* barium scandium oxide Ba2ScO3 [Immm], +0.75% uniaxial strain along [001]: MACE-MPA-0 (machine-learned potential) (remark: without LO-TO splitting) highest-frequency Γ mode without LO–TO splitting 377 cm^-1
* bismuth selenide Bi2Se3 [C2/m]: SCAN+rVV10 calculated band gap E_g 0.40 eV [lab value: Bi2Se3 (trigonal layered, R-3m): band gap = 0.2 eV (optical measurement)]